Computed values

1. orthorhombic TiBaO3, +1% biaxial strain in the (001) plane: DFT-PBEsol volume 12.9 Å³/atom [measured: unstrained TiBaO3 (Amm2): volume = 12.87 Å³/atom (diffraction)]
2. monoclinic W2GeSiO8 (C2/m): SevenNet-0 (machine-learned potential) volume 10.5 Å³/atom